At the DFT-r2SCAN level, Pt₃PdGe₂ (space group Pmc2₁) shows an energy of formation of -0.43 eV per atom.

At the PBEsol+U level, the (1 0 0) surface plane of PrTeCl (space group P4/nmm) (4.4 Å film) shows a largest spin moment on one atom of 1.933 μB.

At the MACE-MPA-0 (machine-learned potential) level, a neutral oxygen interstitial (Oᵢ) in PuO₂ (space group Fm-3m) (24-atom cell, Pu-rich) shows a defect formation energy of 5.99 eV.

At the DFT-PBEsol level, the (1 0 0) surface plane of BaI₄ (space group P-1) (5.7 Å film) shows an ionization potential of 6.19 eV.

At the SG4 level, Sc4ZnS2 (space group P21/m) shows a density of states within about 0.4 eV of the Fermi level of 0.675 states/eV per atom.

In the lab, Li6CoO4 (P42/nmc) shows a = 6.536, c = 4.654 Å. At the DFT-HSE06 level, Li6CoO4 (space group P42/nmc) shows a lattice constant a of 6.496 Å and a lattice constant c of 4.615 Å.

According to B1WC, ordered ZnSe₀.₅Te₀.₁₂₅S₀.₃₇₅ (space group R3m) has a calculated band gap of 1.97 eV.

As measured, undoped SnCdO3 (Pnma) has a band gap of 3.0 eV (powder). According to DFT-r2SCAN, cadmium-site gold (AuCd) in SnCdO₃ (space group Pnma) (1 in 8) has a calculated widest gap near the Fermi level of 0.493 eV and a calculated gap between filled and empty levels of 0.493 eV.

According to SevenNet-l3i5 (machine-learned potential), Pt₂CoFe (space group I4/mmm) has a bulk modulus of 225 GPa.

According to PET-MAD-S 1.6+D3(BJ) (machine-learned potential), BiSbTe₃ (space group Pmn2₁) has an energy of formation of -0.18 eV per atom.

At the DFT-r2SCAN level, the (0 1 0) surface plane of Na₂KP (space group Pmmn) (16.0 Å film) shows an electron affinity of 1.91 eV.

At the DFT-HSE06 level, neutral antisite copper on the gold sublattice (CuAu) in Cu₇Au (space group Fm-3m) (32-atom cell, Cu-rich) (remark: doubtful: it includes the strain energy of another functional's geometry) shows a defect formation energy of -0.12 eV.

At the DFT-PBEsol level, oxygen-site nitrogen (NO) (next to 4 Eu) in Sn₂Eu₂O₇ (space group Fd-3m) (1 in 28) shows a substitution energy of 4.64 eV.

According to DFT-r2SCAN, indium-site mercury (HgIn) (4-fold site) in a sheet of In₂ZnS₄ (1 in 8) (remark: doubtful: the moment doesn't fit the electron count, so bands are partly filled on this k-mesh) has a net spin moment of the cell of 0.556 μB and a largest spin moment on one atom of 0.094 μB.

At the DFT-r2SCAN level, a slab cut parallel to the (001) plane of AlPd₈ (about 8 Å thick) shows a density of states within about 0.2 eV of the Fermi level of 1.111 states/eV per atom.

When CrBaO3 (P63/mmc) is measured, a = 5.659, c = 9.359 Å (4H). According to DFT-r2SCAN, 4H hexagonal perovskite CrBaO₃ (remark: not the ground state) has a lattice constant a of 5.653 Å and a lattice constant c of 9.242 Å.